Computed values

[HSE06] La1 O3 Sc1 in R3̄c: calculated band gap = 5.81 eV [experimental value: La1 O3 Sc1 (Pnma): band gap = 6.0 eV (onset of optical conductivity)]